1. AgAsSe2 [R3m]: PBE0 theoretical bandgap 1.09 eV [measured: AgAsSe2 (rocksalt (B1), Fm-3m): band gap = 0.9 eV]
2. L10 FePt [P4/mmm], +2% axial strain in the [100] direction: HSE06 atomic volume 14.3 Å3/atom [measured: unstrained FePt (P4/mmm): volume = 13.70 Å³/atom (diffraction)]